First-principles data

[GW (G0W0@PBE)] rhombohedral Ba₂BiTaO₆, -3% biaxial strain in the (0001) plane: calculated minimum direct band gap = 3.505 eV [measured: Ba2BiTaO6 (R-3): band gap 3.2 eV (film, 40 nm, optical absorption)]
[PET-OMat-S (machine-learned potential)] TiV2NbO8 in Pm, +1% biaxial strain in the (010) plane: V/N = 18 Å3/atom
[PBE] Ni₂AuIn₃ in Cmmm, no. 65: density of states within about 0.2 eV of the Fermi energy = 0.522 states/eV per atom
[EAM (force field)] NiAl₅ in Amm2, no. 38 (remark: doubtful: it relaxed to a cell whose proportions differ from the given one's by over 8%): bulk modulus B = 87 GPa
[MACE-MPA-0 (machine-learned potential)] Ta3TiSi8 in C222, +1.2% uniaxial strain along [010]: V/N = 15 Å3/atom
[PET-OMat-S (machine-learned potential)] ordered Al₀.₇₅In₀.₂₅N in P-43m, no. 215: enthalpy of formation = -1.0 eV per atom
[GW (G0W0@PBE)] hawleyite (cadmium(II) sulfide), +1.5% biaxial strain in the (111) plane: calculated minimum direct band gap = 1.808 eV [measured: unstrained CdS (sphalerite, F-43m): band gap 2.42 eV (298 K)]
[PET-OMat-S (machine-learned potential)] ordered Sn₀.₁₂₅Ge₀.₁₂₅Si₀.₇₅ in Cm, no. 8, Cm order with 50% unlike pairs: energy per atom referenced to the P-42m atomic arrangement = -2.468 meV/atom